Simulation summary

crystal & space group & case & theory & remark & result & measured \\
\hline
Pb4SnS3Se2 & Cm & (010) surface, 6.3 Å film & DFT (r2SCAN) & - & electron affinity χ 3.81 eV & - \\
Ca$_{4}$Ir & Pm$\bar{3}$m & neutral Ca vacancy (V$_\text{Ca}$) (2-fold site), 40-atom cell, Ca-rich & DFT-PBEsol & doubtful & E$_{f}$ -0.31 eV & - \\
Sc$_{3}$ZnAl$_{2}$ & P4/mmm & (110) facet, 9.3 Å film & HISS & - & work function 3.78 eV & - \\
Ta5W & Cmmm & - & DFT-PBEsol & - & mean density of states in a window of roughly ±0.4 eV centred on E$_{F}$ 1.114 states/eV per atom & - \\
Ga5AlAsSb5 & Pm & Sn substituting for Ga (site 5 of 5), 1 in 20 & DFT-PBEsol & doubtful & substitution energy E$_{sub}$ 0.50 eV & - \\
ScHfCo$_{2}$ & P4/mmm & - & DFT (r2SCAN) & - & mean density of states in a window of roughly ±0.2 eV centred on E$_{F}$ 0.349 states/eV per atom; avg. Fermi velocity v$_{F}$ 5.736 10⁵ m/s; spin polarisation near the Fermi level 58.76 %; max. atomic spin moment m$_{s}$ 1.196 μB & - \\
Pd$_{2}$CuAl$_{4}$ & P4/mmm & Sn replacing Al (Sn$_\text{Al}$), 1 in 16 & DFT (LDA) & - & mean density of states in a window of roughly ±0.4 eV centred on E$_{F}$ 0.289 states/eV per atom & - \\
Mo$_{2}$ZnO$_{4}$ & P$\bar{1}$ & neutral Mo vacancy (V$_\text{Mo}$) (site 2 of 2), 42-atom cell, from the pure elements & hybrid DFT (HSE06) & doubtful: it includes the strain energy of another functional's geometry & E$_{f}$ 0.39 eV & - \\
orthorhombic RuB$_{2}$ & - & Al replacing Ru (Al$_\text{Ru}$), 1 in 8 & r2SCAN+SOC & - & substitution energy E$_{sub}$ 1.76 eV & - \\
rhombohedral LaAlO3 & R-3c & - & hybrid DFT (HSE06) & - & theoretical largest energy gap near the Fermi level 5.336 eV; theoretical energy separation between the highest filled and lowest empty states 5.336 eV & band gap 5.6 eV (single crystal, optical measurement) \\
HfNi$_{2}$Cu & I4/mmm & (100) facet, 3.8 Å film & HISS+SOC & doubtful & mean density of states in a window of roughly ±0.2 eV centred on E$_{F}$ 0.544 states/eV per atom & - \\
BaZrO$_{3}$ & R$\bar{3}$ & - & SevenNet-l3i5 (machine-learned potential) & - & formation enthalpy -3.15 eV per atom & BaZrO3 (Pm-3m): formation enthalpy -1779.5 kJ/mol (298 K) \\
Pt3Al & P4/mbm & - & DFT-PBEsol & - & mean density of states in a window of roughly ±0.4 eV centred on E$_{F}$ 0.531 states/eV per atom & - \\
HfNbWC$_{3}$ & P3m1 & (11$\bar{2}$0) facet, 6.3 Å film & DFT-PBEsol & - & surface energy σ 3.23 J/m2 & - \\
Mn$_{2}$Co$_{8}$Al$_{5}$In & P2/m & - & DFT (r2SCAN) & - & average distance from In to its 8 nearest neighbors 2.540 Å; average distance from Al to its 8 nearest neighbors 2.486 Å & - \\
SrMgIrGe2 & I-4m2 & neutral Ge interstitial, 25-atom cell, from the pure elements & optB88-vdW & doubtful: it includes the strain energy of another functional's geometry & E$_{f}$ 2.11 eV & - \\
Rb2LiCrBr6 & P-3m1 & (10-10) surface, 6.3 Å film & MS1 & - & total magnetic moment per atom 0.30 μ_B/atom & - \\
Ca$_{2}$BiS & R$\bar{3}$m & (11$\bar{2}$0) facet, 6.0 Å film & PET-OMat-S (machine-learned potential) & - & surface energy σ 0.61 J/m2 & - \\
In$_{2}$Se & P6$_{3}$/mmc & neutral In vacancy (V$_\text{In}$), 24-atom cell & r2SCAN+SOC & - & mean density of states in a window of roughly ±0.4 eV centred on E$_{F}$ 0.214 states/eV per atom & - \\
ScHfN$_{2}$ & P4/mmm & (110) facet, 6.7 Å film & r2SCAN+D3(BJ)+SOC & doubtful: it includes the strain energy of another functional's geometry & surface energy σ 1.96 J/m2 & - \\
Ni2CuAl2 & R3m & (11-20) surface, 5.3 Å film & DFT (LDA) & - & mean density of states in a window of roughly ±0.2 eV centred on E$_{F}$ 0.616 states/eV per atom & - \\
YInSe$_{3}$ & R3c & (11$\bar{2}$0) facet, 14.1 Å film & PET-MAD-S 1.6+D3(BJ) (machine-learned potential) & - & surface energy σ 0.65 J/m2 & - \\
MgHfZrAg & P4mm & - & MACE-MPA-0 (machine-learned potential) & - & average volume per atom 21.2 A^3/atom & - \\
Hg$_{2}$SnGeAs$_{2}$P$_{2}$ & C2 & - & BEEF-vdW & - & alloy formation enthalpy from the I$\bar{4}$ parent compounds Hg$_{2}$SnGeAs$_{4}$ and Hg$_{2}$SnGeP$_{4}$ 7.298 meV per atom & - \\